Simulation summary

| Crystal | Space group | Case | Functional | Remark | Result | expt. |
|---|---|---|---|---|---|---|
| Ba2CeYTi2N6 | P-1 | - | r²SCAN | the magnetic order is undecided | net moment 0.08 μB per atom | - |
| D03 Ta3W | Fm-3m | - | r²SCAN | - | mean surface energy of the equilibrium shape 2.90 J/m²; flatness of the equilibrium shape 1; elongation of the equilibrium shape 1; sphericity of the equilibrium shape 0.96; formation energy of a 5 nm particle 0.353 eV per atom | - |
| Ni4Zn3Si2 | P4/mmm | - | r²SCAN | - | bulk modulus 162 GPa | - |
| Tl2CdTe4 (1 2 1) | I-4 | - | r²SCAN+rVV10 | - | surface energy 0.40 J/m² | - |
| Sr2Cu2ZrSe5 | C2/m | - | HSE06 | - | volume 23.7 Å³ per atom | - |
| MnAl30GeO48 | P1 | - | r²SCAN | the magnetic order is undecided | largest atomic moment 4.00 μB | - |
| ordered In0.8Al0.2As | C2 | - | HSE06 | - | net moment 0.00 μB per atom | - |
| Se2S7 | P31 | As at the Se position | r²SCAN+rVV10, against HSE06's band edges | - | defect's donor level, below the conduction-band bottom 2.65 eV; defect's acceptor level, above the valence-band top 1.84 eV; defect's deepest level, from the nearer band edge 1.10 eV; peak energy of the acceptor's emission 1.62 eV; defect's classical barrier to capture 2.90 eV | - |
| MnIn2O4 | Fd-3m | elements: metals | r²SCAN+U | - | energy of the cheapest swap of two unlike atoms 0.58 eV | - |
| Co3Ge | P-6m2 | - | GGA-PBEsol | - | largest atomic moment 1.89 μB; magnetisation 0.00 T; size of the spin polarisation at Fermi level 0.00 %; lead of parallel spins over the best other order -11 meV per magnetic atom | - |
| ThNbC2 | Pnma | - | r²SCAN | - | volume 15.1 Å³ per atom | - |
| HoIr2P2 | I4/mmm | - | r²SCAN | - | density 13.18 g/cm³; energy above competing phases 150 meV/atom; states at Fermi level 0.35 per eV per atom | - |
| FeAlGe | I4mm | neutral missing Fe atom | r²SCAN | - | change of the net moment by a vacancy 1.75 μB | - |
| Hf4SbN4Te (0001) | P-3m1 | - | r²SCAN | - | surface energy 0.57 J/m² | - |
| ordered In0.5Ga0.5F2 (0 1 0) | Pnma | - | r²SCAN | - | ionization potential 5.71 eV | - |
| TlNb8P4Se8 | P-6m2 | - | r²SCAN+rVV10 | - | energy of formation -1.01 eV per atom | - |
| ordered Ba0.125Sr0.875ZnO2 | Pm | interstitial H atom | the study of a defect in HSE06 (with r²SCAN's lattice and size correction) | - | defect's donor level by HSE06, below the conduction-band bottom 0.53 eV; defect's acceptor level by HSE06, above the valence-band top 3.29 eV; defect's deepest level by HSE06, from the nearer band edge 0.53 eV; formation energy of interstitial H⁺ at the valence-band top, from H2 gas, by HSE06 -1.48 eV | - |
| Ho2MgGeO6 (1 0 0) | Pca21 | - | band alignment (HSE06, as a correction to r²SCAN) | about 0.4 eV less on a face of like energy; 4f levels left out | barrier for holes from GaAs by HSE06 1.81 eV | - |
| defect chalcopyrite cadmium aluminum selenide | - | - | r²SCAN+rVV10 | - | bulk modulus 41 GPa | bulk modulus 52.1 GPa (tetragonal, chalcopyrite type, Birch-Murnaghan fit) |
| Ag3NbS4 | Pmn21 | - | r²SCAN | - | bulk modulus 53 GPa | - |
| ThSiO4 | P21/c | - | r²SCAN | - | volume 12.4 Å³ per atom | volume 12.34 Å³/atom (100 K, diffraction) |
| CuBe3AlO5 | R3m | - | r²SCAN | - | energy of formation -2.70 eV per atom | - |
| Sr3LaAl8 | R3m | - | r²SCAN, from the Fermi surface | - | mean plasma frequency 4.02 eV | - |
| Ca6Ge8SbO24 | C2 | - | r²SCAN | - | energy of formation -2.31 eV per atom | - |